Within vdW-DF-cx, InCuO₂ in R3̄m (on the lattice of CuRhO2) is found to have an electron effective mass of 0.46 m_e. Ni3Si in Pm-3m was studied in LDA, where its min. optical phonon freq. at Γ (imag. as negative) equals 211.6 1/cm. AuIn2 in Fm-3m (+3% biaxial strain in the (111) plane) was studied in r2SCAN, where its min. optical phonon freq. at Γ (imag. as negative) equals 101.0 1/cm, its phonon-limited in-plane resistivity ρab at room temperature equals 9.602 micro-ohm cm, its phonon-limited resistivity along the c axis at room temperature equals 9.631 micro-ohm cm, its EPC constant λ equals 0.481 and its conduction-electron mean free path at room temperature equals 12.67 nm. As measured, unstrained AuIn2 (Fm-3m) has a resistivity of 6.3 μΩ cm (273 K). Within PBEsol, 2H-GeC (+2% biaxial strain in the (0001) plane, other dimensions held) is found to have a theoretical bandgap energy of 2.08 eV. ScKTe₂ in R3̄m was studied in PBEsol (remark: doubtful), where its average high-frequency dielectric constant equals 8.647, its average lattice thermal conductivity at room temperature equals 3.144 W/m·K, its lattice contribution to the thermal conductivity normal to the c axis at room temperature equals 3.526 W/m·K, its lattice thermal conductivity κL along c at room temperature equals 2.381 W/m·K, its orientation-averaged phonon thermal conductivity at room temperature for isotopically pure material equals 3.194 W/m·K and its orientationally averaged refractive index in the long-wavelength limit equals 2.941. Within r2SCAN, beta-Sn is found to have a basal-plane ρλ of 8.160 10⁻¹⁶ Ω m² and a c-axis resistivity–mean free path product of 9.636 10⁻¹⁶ Ω m². Within B3LYP, Al₃NP₂ in P3m1 is found to have a theoretical bandgap energy of 1.38 eV. ScIn₂N₃ in P3̄m1 was studied in WC, where its hole conductivity effective mass (directional harmonic mean) equals 0.407 m_e. Within PBE0@PBE, CaBr₂ in Pnnm (on the lattice of CaCl2) is found to have a theoretical direct band gap of 6.537 eV. Within r2SCAN, bcc Rb (+1.6% biaxial strain in the (001) plane) (remark: doubtful: the k-mesh, or the interpolation on it, may be too coarse) is found to have a strain energy per atom of -0.150 meV per atom and a ⟨σ∥⟩ (tension positive) of 0.006 GPa. Within SCAN, delafossite InAgO₂ in R3̄m is found to have an average volume per atom of 14.7 Å³/atom. Measurements on InAgO2 (R-3m) find a volume of 14.63 Å³/atom (diffraction). rock-salt CaTe in Fm-3m (+2% biaxial strain in the (001) plane) was studied in PBEsol, where its bulk elastic modulus equals 35 GPa. When unstrained CaTe (rock-salt, Fm-3m) is measured, the bulk modulus is 42 GPa.